Calculated properties

PET-OMat-S (machine-learned potential) gives CoRu2O4 (Fd-3m) (remark: without LO-TO splitting) a top optical phonon of 578 cm-1.
DFT-PBE predicts that a nanosheet of BiSbS3 (keeping the BiSbSe3 lattice) (remark: without LO-TO splitting) has a top optical phonon of 243 cm-1.
MACE-MPA-0 (machine-learned potential) predicts that W4Nb3 (C2/m) (remark: without LO-TO splitting) has a top optical phonon of 261 cm-1.
DFT-PBEsol predicts that KLaSn2O6 (P4/mmm) (remark: without LO-TO splitting) has a top optical phonon of 732 cm-1.
PET-OMat-S+D3(BJ) (machine-learned potential) predicts that ordered GaSe0.75S0.25 (P3m1) (remark: without LO-TO splitting) has a top optical phonon of 321 cm-1. In the lab, GaSe0.75S0.25 (alloy, P-6m2) shows a highest zone-centre phonon of 324.9 cm⁻¹ (300 K, Raman scattering).
DFT-PBEsol gives ordered In0.5Ga0.5N (R3m) (remark: without LO-TO splitting) a top optical phonon of 648 cm-1.
PET-MAD-S 1.6 (machine-learned potential) predicts that SiGe (P3m1) (at 4 GPa) (remark: without LO-TO splitting) has a top optical phonon of 511 cm-1. Measurements on Si0.5Ge0.5 (diamond-type random alloy, Fd-3m) find a highest zone-centre phonon of 490 cm⁻¹ (film, 300 K, Raman scattering).
DFT-PBE predicts that 3C-carborundum (F-43m) (under 6 GPa) (remark: without LO-TO splitting) has a top optical phonon of 798 cm-1. In the lab, SiC (3C (zinc blende), F-43m) at ambient pressure shows a highest zone-centre phonon of 797.5 cm⁻¹ (292 K, FTIR reflectance).
DFT (r2SCAN) gives L10 NiCu ((001) in-plane biaxial strain of -2.4%, no out-of-plane cell relaxation) (remark: without LO-TO splitting) a top optical phonon of 315 cm-1.
DFT-PBEsol gives ordered Sn0.5Ge0.5Te (R-3m) (+1.2% (0001) biaxial strain) (remark: without LO-TO splitting) a top optical phonon of 137 cm-1.
MACE-MPA-0 (machine-learned potential) predicts that Ge2HfSiO6 (P4/mmm) (remark: without LO-TO splitting) has a top optical phonon of 963 cm-1.
PET-MAD-S 1.6 (machine-learned potential) gives fluorite-type CoSi2 (Fm-3m) (-0.8% biaxial strain in the (001) plane) (remark: without LO-TO splitting) a top optical phonon of 321 cm-1.
DFT (LDA) predicts that wurtzite aluminium nitride (remark: without LO-TO splitting) has a top optical phonon of 730 cm-1. Experiment gives AlN (F-43m) a highest zone-centre phonon of 646 cm⁻¹ (film, infrared spectroscopic ellipsometry).
DFT-PBE gives wurtzite cadmium(II) telluride (P63mc) (remark: without LO-TO splitting) a top optical phonon of 135 cm-1. As measured, CdTe (F-43m) has a highest zone-centre phonon of 141 cm⁻¹ (Raman scattering).
SevenNet-0 (machine-learned potential) predicts that BaSrZr2O6 (Amm2) (remark: without LO-TO splitting) has a top optical phonon of 737 cm-1.
PET-OMat-S (machine-learned potential) predicts that LaAl4 (I4/mmm) (remark: without LO-TO splitting) has a top optical phonon of 364 cm-1.
rigid-ion Morse (force field) gives TiSiO4 (Cmmm) (remark: without LO-TO splitting) a top optical phonon of 953 cm-1.
DFT-PBEsol gives ordered Sn0.5Ge0.5 (P63mc) (remark: without LO-TO splitting) a top optical phonon of 233 cm-1.
EAM (force field) gives Co6PtNi (P4/mmm) (remark: without LO-TO splitting) a top optical phonon of 303 cm-1.
MEAM (force field) gives MgAl (R-3m) ([1-100] axis strained by -3%, remaining dimensions unchanged) (remark: without LO-TO splitting) a top optical phonon of 302 cm-1.
MACE-MPA-0 (machine-learned potential) gives PbSi4CGe4 (R3m) (remark: without LO-TO splitting) a top optical phonon of 426 cm-1.
PET-OMat-S (machine-learned potential) gives a nanosheet of HfTaSe4 (remark: without LO-TO splitting) a top optical phonon of 237 cm-1.
rigid-ion Morse (force field) gives scandium orthoaluminate (Cm) (remark: without LO-TO splitting) a top optical phonon of 971 cm-1.
PET-MAD-S 1.6 (machine-learned potential) gives ZrSiC2 (R3m) (remark: without LO-TO splitting) a top optical phonon of 783 cm-1.
SevenNet-l3i5+D3(BJ) (machine-learned potential) predicts that PbTiBr6 (P312) (remark: without LO-TO splitting) has a top optical phonon of 231 cm-1.
DFT-PBE gives RuNiAl2 (P4/mmm) (remark: without LO-TO splitting) a top optical phonon of 373 cm-1.
PET-MAD-S 1.6 (machine-learned potential) predicts that a nanosheet of ordered TaSe1.5S0.5 (remark: without LO-TO splitting) has a top optical phonon of 335 cm-1.
PET-OMAD-S (machine-learned potential) gives HfW (Pm-3m) (remark: without LO-TO splitting) a top optical phonon of 165 cm-1.
DFT-PBE gives NaCl-type cadmium(II) selenide (remark: without LO-TO splitting) a top optical phonon of 81 cm-1. In experiments on CdSe (P63mc), the zone-centre TO phonon is 20.6 meV, or 166 cm⁻¹ (300 K).
DFT-PBEsol gives Heusler TiFe2Sn ((001) in-plane biaxial strain of -2.4%, no out-of-plane cell relaxation) (remark: without LO-TO splitting) a top optical phonon of 301 cm-1.
MACE-MPA-0 (machine-learned potential) predicts that Ga5ScN6 (R3) (remark: without LO-TO splitting) has a top optical phonon of 636 cm-1.
vdW-DF-C09 predicts that NaAgO2 (C2/m) (+1.5% shear strain between [010] and [100]) (remark: without LO-TO splitting) has a top optical phonon of 558 cm-1.